{"compound": "ordered AlI0.5Br0.5", "space_group": "C2/m", "system": "same cell size and shape as Ga2IBr", "method": "rev-vdW-DF2", "remark": "doubtful: the gap is so narrow that the bands may be inverted", "CBM effective mass [m_e]": 0.52}
{"compound": "KMn2H7", "space_group": "Cmmm", "method": "TM", "near-Fermi-level density of states (DOS, window half-width ≈ 0.2 eV) [states/eV per atom]": 0.242, "spin polarisation near the Fermi level [%]": -45.66, "largest atomic spin magnetic moment [μ_B]": 3.284}
{"compound": "SnSe", "space_group": "P-6m2", "method": "r2SCAN", "elastic stiffness c13 [GPa]": 36.99, "elastic stiffness c33 [GPa]": 129.8, "elastic stiffness c44 [GPa]": 16.50, "isotropic Poisson ratio (VRH)": 0.388, "vL (polycrystal) [km/s]": 3.175, "transverse acoustic velocity vT in polycrystalline form [km/s]": 1.360, "measured": "SnSe (Pnma): Poisson's ratio = 0.37 (ultrasonic pulse echo), longitudinal speed of sound = 2730 m/s (ultrasonic pulse echo), transverse speed of sound = 1250 m/s (ultrasonic pulse echo)"}
{"compound": "Mn2RuGaN", "space_group": "P4/mmm", "method": "WC", "magnetic moment [Bohr magnetons per atom]": 0.80}
{"compound": "RbInBiH", "space_group": "P3m1", "method": "rev-vdW-DF2", "elastic stiffness c44 [GPa]": 12.84, "isotropic Poisson ratio (VRH)": 0.249, "vL (polycrystal) [km/s]": 2.510, "transverse acoustic velocity vT in polycrystalline form [km/s]": 1.452, "θD from elastic constants [K]": 152.9}
{"compound": "Sc3C2Ge", "space_group": "P6_3/mmc", "system": "-1.5% equibiaxial strain in (11-20)", "method": "PBEsol", "average volume per atom [A^3/atom]": 14.9}
{"compound": "KInI3", "space_group": "R-3", "method": "r2SCAN", "heat of formation [eV atom⁻¹]": -1.16}
{"compound": "wurtzite BeO", "space_group": "P6_3mc", "method": "PBEsol", "remark": "without LO-TO splitting", "highest phonon wavenumber at q = 0 (without LO–TO splitting) [cm^-1]": 871, "measured": "highest zone-centre phonon = 1097 cm⁻¹ (bromellite, Raman)"}
{"compound": "TiAu4", "space_group": "Pnma", "method": "HSE06", "theoretical energy band gap [eV]": 0.00}
{"compound": "TaMo3", "space_group": "Immm", "method": "PBEsol", "average volume per atom [A^3/atom]": 15.8}
{"compound": "FeCo2Zn", "space_group": "Fm-3m", "method": "WC", "magnetic moment [Bohr magnetons per atom]": 1.22}
{"compound": "TaMoIr2Co4", "space_group": "Cmmm", "method": "v2-sregTM", "near-Fermi-level density of states (DOS, window half-width ≈ 0.2 eV) [states/eV per atom]": 0.577, "spin polarisation near the Fermi level [%]": 6.23, "largest atomic spin magnetic moment [μ_B]": 0.546}
{"compound": "MgSc2Te4", "space_group": "Ama2", "method": "r2SCAN", "remark": "doubtful", "CBM effective mass [m_e]": 2.13}
{"compound": "Te2PtS6", "space_group": "C2/m", "system": "uniaxial ε_[010] = +1.5%, ε⊥ = 0", "method": "rev-vdW-DF2", "strain energy Es [meV per atom]": 1.790, "uniaxial stress (+ tensile, − compressive) [GPa]": 1.732}
{"compound": "Ba2Au6In", "space_group": "Fm-3m", "method": "vdW-DF3-opt2", "remark": "doubtful", "near-Fermi-level density of states (DOS, window half-width ≈ 0.2 eV) [states/eV per atom]": 0.263}
{"compound": "Sr4In3AuN4", "space_group": "I4mm", "method": "r2SCAN", "average volume per atom [A^3/atom]": 20.1}
{"compound": "MgPo", "space_group": "F-43m", "method": "LDA", "CBM effective mass [m_e]": 0.08}
{"compound": "GaB3N3P", "space_group": "Amm2", "method": "PBEsol", "heat of formation [eV atom⁻¹]": -0.40}
{"compound": "V4Pd", "space_group": "Fmmm", "method": "PBEsol", "remark": "without LO-TO splitting", "highest phonon wavenumber at q = 0 (without LO–TO splitting) [cm^-1]": 270}
{"compound": "ZrMo3S6Te2", "space_group": "P3m1", "method": "r2SCAN+D3(BJ)", "average volume per atom [A^3/atom]": 20.6}
{"compound": "Sr2ScPt4Ga3", "space_group": "P-4m2", "method": "mBEEF", "remark": "doubtful: it includes the strain energy of another functional's geometry", "heat of formation [eV atom⁻¹]": -1.00}
{"compound": "BaLa2O4", "space_group": "Cmcm", "method": "PBEsol", "average volume per atom [A^3/atom]": 17.9}
{"compound": "FeCoAl2", "space_group": "I4_1/amd", "method": "r2SCAN+rVV10", "remark": "doubtful", "near-Fermi-level density of states (DOS, window half-width ≈ 0.4 eV) [states/eV per atom]": 0.550, "spin polarisation near the Fermi level [%]": -59.76, "largest atomic spin magnetic moment [μ_B]": 1.692, "orbital contribution to the magnetic moment of the most magnetic element [μ_B]": 0.044, "total energy minus that of the P4/mmm configuration in which 33% of pairs are unlike [meV per atom]": -7.342}
{"compound": "C34H16", "space_group": "P2_1/c", "system": "(001) plane strained biaxially by -2.25%, remaining dimensions unchanged", "method": "rVV10", "hole effective mass (harmonic mean over directions) [m_e]": 2.210, "strain energy Es [meV per atom]": 1.338, "direction-averaged in-plane stress σip (positive for tension) [GPa]": -1.167}
{"compound": "Cs2KTbCl6", "space_group": "Fm-3m", "method": "PBEsol", "average volume per atom [A^3/atom]": 34.3}
{"compound": "SrCo2O3", "space_group": "Cmmm", "method": "HSE06", "remark": "doubtful", "largest atomic spin magnetic moment [μ_B]": 0.935}
{"compound": "Ca2GaSe4", "space_group": "P21/c", "system": "on the lattice of Ba2GaSe4", "method": "PBEsol", "remark": "without LO-TO splitting", "highest phonon wavenumber at q = 0 (without LO–TO splitting) [cm^-1]": 277}
{"compound": "Ta2CN", "space_group": "P-3m1", "method": "rSCAN", "near-Fermi-level density of states (DOS, window half-width ≈ 0.4 eV) [states/eV per atom]": 0.323}
{"compound": "CH5NO2", "space_group": "Pc", "system": "under 2 GPa pressure", "method": "HSE06+D3", "lattice parameter a [angstrom]": 3.521, "lattice constant b [angstrom]": 4.543, "lattice parameter c [angstrom]": 8.849, "D_calc [g/cm^3]": 1.480, "average distance from each atom to its closest neighbor [angstrom]": 1.097, "shortest C nearest-neighbour distance [angstrom]": 1.102, "measured": "CH5NO2 (Pc): a = 3.775, b = 4.674, c = 9.095 Å (single crystal, 200 K, single-crystal X-ray diffraction, on the paper's own axes)"}
{"compound": "Pb3SnS4", "space_group": "Cmmm", "method": "r2SCAN", "average volume per atom [A^3/atom]": 26.2}
{"compound": "rocksalt RbF", "system": "uniaxial ε_[001] = +2%, ε⊥ = 0", "method": "vdW-DF-C09", "strain energy Es [meV per atom]": 1.804, "uniaxial stress (+ tensile, − compressive) [GPa]": 1.341}
{"compound": "Rh4CuAl5", "space_group": "P4/mmm", "method": "SOGGA11", "near-Fermi-level density of states (DOS, window half-width ≈ 0.2 eV) [states/eV per atom]": 0.261, "Hill-averaged shear modulus GH [GPa]": 86.28, "Young's modulus (Voigt–Reuss–Hill average) [GPa]": 221.0, "elastic stiffness c11 [GPa]": 283.1, "elastic stiffness c12 [GPa]": 114.2, "elastic stiffness c13 [GPa]": 120.6}